Computed values

Compound	Symmetry	Case	experiment	Theory	Calculated band gap [eV]
gallium oxide	R-3, #148	-	Ga2O3 (C2/m): band gap = 4.85 eV (300 K)	DFT-r2SCAN	3.4
CdPb3O4	P4mm, #99	2D form, thickness of 2 layers	-	PBE0@PBE	3.2
VCo3N	P4/mmm	-	-	DFT-PBEsol	0.0
Ga4AsPSb2	Pm, #6	-	-	DFT-r2SCAN	0.4
InGaAlP3	Cm	(010) surface, 4.0 Å film	-	DFT-PBE	2.0
Ba2CaPbTi4O12	I4/mmm, #139	-	-	r2SCAN+rVV10	2.2
beta-silicon nitride	-	(0001) facet, 7.3 Å thin film	bulk Si3N4 (amorphous): band gap = 5.0 eV (approximate value)	HSE06@PBE	3.3
cesium oxide	Fm-3m, #225	-	Cs2O (R-3m): band gap = 2.0 eV	HSE06@PBE	3.3
hafnium germanate	I4_1/a, #88	-	-	HSE06@PBE	6.1
BN	P-6m2	sheet, 3 layers	BN (P-6m2): optical gap = 6.15 eV (nanostructure, 1 layer, 4 K, deep-UV reflectance contrast)	rVV10	4.4
FeGa3	P42/mnm	(001) surface, 16.2 Å film	-	DFT (LDA)	0.0
BiScSTe2	R3m, #160	-	-	revPBE	0.3
Cd2SeTe	P3m1	(11-20) surface, 9.1 Å film	-	PBE0@PBE	2.8
antifluorite rubidium selenide	-	(1 1 0) facet, 23.0 Å thin film	-	DFT-r2SCAN	2.0
SnSiO4	C2	-	-	DFT-HSE06	4.5
rock-salt magnesium selenide	-	-	MgSe (zinc blende, F-43m): band gap = 4.05 eV (300 K)	PBE0@PBE	3.3
fergusonite YNbO4	C2/c	-	band gap = 4.55 eV (monoclinic fergusonite, powder, UV-vis diffuse reflectance)	DFT-PBEsol	3.5
BaSe2	C2/c	-	-	DFT-HSE06	1.5
GaAl2P3	P3m1	-	-	HSE06@PBE	2.3
B3 aluminum arsenide	-	(1 1 0) facet, 18.1 Å thin film	bulk AlAs (cubic, F-43m): band gap = 2.16 eV (indirect)	DFT-HSE06	1.6
Ba2ZnBi2	Ibam, #72	-	-	HSE06+D3(BJ)	0.5
ordered Ga0.2Al0.8As	Imm2, #44	(1 0 0) facet, 4.0 Å thin film	-	HSE06@PBE	2.5
Ga3PAs2	Imm2, #44	(1 0 0) facet, 6.0 Å thin film	-	PBE0@PBE	1.7
zinc-blende Si0.5Ge0.5	-	(1 1 0) facet, slab thickness 11.9 Å, H-passivated	Si0.5Ge0.5 (alloy, amorphous): optical gap = 1.45 eV (film, hydrogenated a-Si,Ge:H, about 50 at.% Ge, glow discharge, Tauc plot)	HSEsol	1.6